HSE06 predicts that Ag₃CsSe₂ (space group C2/m, no. 12) has a lattice constant a of 16.91 Å, a lattice constant b of 4.480 Å, a lattice constant c of 9.285 Å, a density of 6.298 g/cm³, a mean distance to the nearest neighbour of 2.799 Å and a β of the conventional cell of 112.9 °. Experiment gives it a = 16.742, b = 4.441, c = 9.097 Å (diffraction, on the paper's own axes).
vdW-DF-C09 predicts that a nanosheet of GeTe (space group P3m1, no. 156) (1-layer) has a cleavage energy of 0.43 J/m².
PET-OMat-S (machine-learned potential) predicts that a V_Co⁰ center (site 7 of 7) in Co₇PdSi₂Ge₂ (space group Pm, no. 6) (24-atom cell, μi = μi(pure element)) has a formation energy of 1.47 eV.
MACE-MPA-0 (machine-learned potential) gives Pd₆Y₂Sb₃ (space group P6̄2m, no. 189) a bulk modulus of 77 GPa.
PET-OMat-S (machine-learned potential) predicts that Pu4SbP3 (space group Pm-3m) has a transverse speed of sound in a polycrystal of 2.091 km/s and an elastic Debye temperature of 236.7 K.
HSE06+D3(BJ) predicts that a sheet of HfTaS3Se (space group Pm) (3 layers) has a computed band gap of 0.00 eV.
HSE06 gives Sb substituting for S (site 1 of 2) in GaPO2S2 (space group P1) (1 in 12) a lattice constant a of 5.160 Å, a lattice constant b of 5.423 Å, a lattice constant c of 5.562 Å, a mean distance from the doped site to its 2 nearest neighbours of 2.558 Å and a change in volume per atom of 2.966 %.
r2SCAN gives a neutral Ti-on-Ru antisite in Ti4RuCoCu2 (space group P4mm) (32-atom cell, from the pure elements) (remark: doubtful) a formation energy of 0.18 eV.
HSE12s predicts that an Ir₃V(0001) slab (space group P6₃/mmc, no. 194) (8.6 Å thick layer) has a computed band gap of 0.00 eV.
PBEsol predicts that VPbBaO₄ (space group Cmcm, no. 63) (remark: doubtful: the cell and its end members may not have kept one structure) has an energy of mixing from Ba2VO4 and Pb2VO4 in the I4/mmm structure of -1.837 meV/atom.
HSE06 predicts that SnGe₂Te₃ (space group Cm, no. 8) has a computed widest gap near the Fermi level of 0.640 eV and a computed gap between filled and empty levels of 0.640 eV.
PBEsol predicts that an In_Pd⁰ center in In₃Pd₄Hf (space group I4/mmm, no. 139) (32-atom cell, μi = μi(pure element)) has a formation energy of 2.23 eV.